DFT results

| Crystal | Symmetry | Case | Theory | Computed band gap [eV] | measured |
|---|---|---|---|---|---|
| CoCuAl3 | P3m1 | - | PBEsol | 0.00 | - |
| indium phosphide | - | +2% biaxial strain in the (111) plane | LDA | 0.24 | unstrained InP (F-43m): band gap 1.35 eV (300 K) |
| antifluorite lithium selenide | - | at 3 GPa | HSE06@PBE | 3.72 | - |
| TaIrCo2 | P4/mmm | - | PBEsol | 0.00 | - |
| GaInN2 | I-42d | - | rev-vdW-DF2 | 0.23 | In0.5Ga0.5N (alloy, wurtzite, P63mc): band gap 1.75 eV (film, 295 K, optical absorption) |
| beta-cristobalite SiO2 | I-42d | -1.5% biaxial strain in the (110) plane | r²SCAN | 6.64 | unstrained SiO2 (amorphous, fused silica): band gap 8.9 eV |
| Sr2ZnN2 | I4/mmm | on the lattice of Ca2ZnN2 | GLLB-SC | 2.05 | - |
| Ga3BAs4 | P-43m | - | LDA | 0.62 | - |
| zinc blende boron phosphide | F-43m | -3% biaxial strain in the (111) plane | GW (G0W0 from PBEsol) | 1.56 | unstrained BP (F-43m): band gap 2.0 eV (300 K) |
| antiperovskite Lu3InN | Pm-3m | - | PBEsol | 0.00 | - |
| hexagonal vanadium diboride | - | +1.5% uniaxial strain along [11-20] | r²SCAN | 0.00 | unstrained VB2 (P6/mmm): band gap 0 eV (a metal, no gap) |
| zinc selenide | - | -1% uniaxial strain along [001] | LDA | 1.07 | unstrained ZnSe (cubic, F-43m): band gap 2.8 eV |